Simulation summary

Ag12Au3In (P4/mmm, #123), neutral Ag vacancy defect (VAg) (site 5 of 5), 32-atom cell by r²SCAN → average displacement of first-nearest-neighbor atoms away from the defect site -0.036 Å, maximum host-atom displacement Δr_max 0.103 Å
Co6Al5Ge (Cmmm), (010) surface, 12.0 Å film by GGA-PBEsol → mean distance to the closest neighbouring atom 2.402 Å, geometric slab thickness excluding atomic radii 10.49 Å, closest atom–atom distance 2.320 Å
AlO4VZn (Imma, #74), neutral vanadium antisite on the Al site, 28-atom cell by HSE12 → total spin moment per cell 10 μB, highest spin magnetic moment among all atomic sites 1.667 μB
Mn3Pd7 (C2/m, #12), (1 0 0) surface plane, 20.3 Å film by GGA-PBEsol (remark: not the ground state) → net magnetization 1.36 μB per atom
Ba2CuN2 (I4/mmm, #139), (1 0 0) surface plane, 6.0 Å film by r²SCAN → mean distance to the closest neighbouring atom 2.114 Å, geometric slab thickness excluding atomic radii 3.940 Å, closest atom–atom distance 1.767 Å
In2PdSc (Cmcm, #63), (0 0 1) surface plane, 7.3 Å film by r²SCAN → density of electronic states g(E) within roughly 0.2 eV on either side of the Fermi level 0.604 states/eV per atom
PPdSc (P-62m, #189), (10-10) surface plane, 5.7 Å film by HSE06 → calculated band-gap energy 0.00 eV
FeLaO6SnSr (Pc, #7), substitutional Zn impurity at the Fe site (ZnFe), 1 in 4 by GGA-PBEsol (remark: not the ground state) → substitution energy E_sub 0.01 eV
TiSi2 (P3212), Li substituting for Si, 1 in 18 by GGA-PBEsol → density of electronic states g(E) within roughly 0.4 eV on either side of the Fermi level 0.506 states/eV per atom
1T-palladium diselenide by HISS → calculated band-gap energy 0.00 eV; vs expt.: PdSe2 (layered pentagonal, Pbca): band gap = 0.5 eV (optical transmission and reflection)
ordered CdS0.8Se0.2 (I-4, #82) by GGA-PBEsol → C13 53.06 GPa, C33 72.15 GPa, C44 25.40 GPa, polycrystalline Poisson's ratio ν (Hill average) 0.368, vL (polycrystal) 4.040 km s⁻¹, transverse sound velocity vt of the polycrystalline aggregate 1.845 km s⁻¹
Ga6Ni5 (Immm, #71), (0 0 1) surface plane, 11.9 Å film by GGA-PBEsol → density of electronic states g(E) within roughly 0.2 eV on either side of the Fermi level 0.454 states/eV per atom
GeHf2Si7Ti2 (C2, #5), substitutional Al impurity at the Ge site (AlGe), 1 in 4 by HISS → density of electronic states g(E) within roughly 0.4 eV on either side of the Fermi level 0.264 states/eV per atom
La3MoO6 (R-3, #148), neutral H interstitial (H_i), 40-atom cell by AM05 (remark: not the ground state) → total spin moment per cell 11 μB, highest spin magnetic moment among all atomic sites 2.383 μB
ordered WS1.5Te0.5 (P2/m, #10), freestanding sheet, 3 layers by HISS → average electron effective mass 0.52 m_e
LaO6OsRa2 (Fm-3m, #225), neutral Ra vacancy defect (VRa), 30-atom cell by HSE06 (remark: not the ground state; doubtful) → calculated max. energy gap near EF 0.214 eV
AgCa2O6Ru (R3, #146), neutral Ca vacancy defect (VCa) (site 2 of 2), 40-atom cell by vdW-DF-cx → total spin moment per cell 2 μB, highest spin magnetic moment among all atomic sites 0.431 μB
V9Cu (Cmmm) by MACE-MPA-0 (machine-learned potential) → K0 173 GPa
CaPZn (C2/m, #12), (1 1 0) surface plane, 11.2 Å film by GGA-PBEsol → surface energy γ 1.14 J/m^2
BaBi2Zn2 (P-3m1, #164) by r²SCAN → density of electronic states g(E) within roughly 0.2 eV on either side of the Fermi level 0.064 states/eV per atom
Ge9Si7 (Pmm2), neutral Si vacancy (site 4 of 7), 32-atom cell, Ge-rich by r²SCAN → E_form 3.11 eV
magnesium tetraboride (Pnma, #62) by HSE06 → calculated band-gap energy 0.69 eV
CrTa12 (R-3m, #166), (10-11) surface plane, 4.6 Å film by PBEsol+DMFT → calculated band-gap energy 0.00 eV
Zr3Mn2Zn (P4/mmm), (110) surface, 9.0 Å film by GGA-PBEsol → work function Φ 4.15 eV